1. willemite-II Si3N4 (I-43d), +1.5% biaxial strain in the (111) plane: GGA-PBEsol calculated direct gap Eg,dir 3.818 eV; vs experiment: unstrained Si3N4 (Fd-3m): band gap = 4.85 eV (powder, soft X-ray emission and absorption)
2. tetragonal PbO, +2.25% biaxial strain in (001), no Poisson relaxation: rev-vdW-DF2 (remark: without LO-TO splitting) highest phonon wavenumber at q = 0 (without LO–TO splitting) 368 cm⁻¹